When orthorhombic Cu2PSe3 in Imm2 is calculated with r²SCAN+rVV10, the magnetic moment per atom is 0.0 μB per atom. When L12 Zn3Mn is calculated with r2SCAN, the mass per unit volume is 7.54 g/cm3, the decomposition energy ΔE_d (compound minus competing phases) is -20 meV/atom, the crystal binding energy relative to isolated atoms is 2.01 eV atom⁻¹ and the density of states at the Fermi level is 0.37 per eV per atom. We ran the study of a defect (r²SCAN+rVV10, against HSE06's band edges) on interstitial Mg in SnGe3Te4 in R3m and found that its ΔH_f of the defect at E_F = E_VBM + E_g/2 in its most favorable growth limit is 1.69 eV and its formation energy of the interstitial with the Fermi level at midgap, referenced to the pure element is -0.23 eV. We ran r2SCAN on rock-salt rubidium iodide in Fm-3m and found that its shear modulus is 6 GPa and its elastic modulus is 14 GPa. Measurements on it find a shear modulus of 5.03 GPa and a Young's modulus of 13.04 GPa (NaCl structure, polycrystal, 298 K, Voigt-Reuss-Hill average of single-crystal constants, from single-crystal elastic constants). When monoclinic Mo2Sm2C3 in C2/m is calculated with r²SCAN+rVV10, the mass per unit volume is 8.11 g/cm3, the decomposition energy ΔE_d (compound minus competing phases) is 14 meV/atom and the density of states at the Fermi level is 0.43 per eV per atom. When monoclinic AlAgPd4 in C2/m is calculated with r2SCAN, the atomic volume is 15 Å3/atom. We ran r²SCANh on monoclinic Cd8Cu16Si8TeSe24S7 in Cm and found that its calculated E_gap with SO coupling is 1.51 eV, its mass per unit volume is 5.23 g/cm3 and its decomposition energy ΔE_d (compound minus competing phases) is 9 meV/atom. When cubic SmNaRb2F6 in Fm-3m is calculated with r2SCAN, the ΔE_f is -3.5 eV atom⁻¹. We ran r²SCAN+rVV10 on Y3H2 in P-3m1 and found that its maximum local magnetic moment is 0.42 μ_B, its net magnetization is 0.00 T, its magnitude of the spin polarisation of the Fermi-level density of states is 0.00 % and its ferromagnetic stabilization energy relative to the lowest competing magnetic order is -45 meV per magnetic atom. When tetragonal PtSe in P42/mmc is calculated with r2SCAN, the bulk modulus B is 118 GPa. We ran r2SCAN on monoclinic Pd7Ta in C2/m and found that its atomic volume is 15 Å3/atom. We ran PBEsol on hexagonal Co3Nb2Ge in P63/mmc and found that its magnetic moment per atom is 0.0 μB per atom.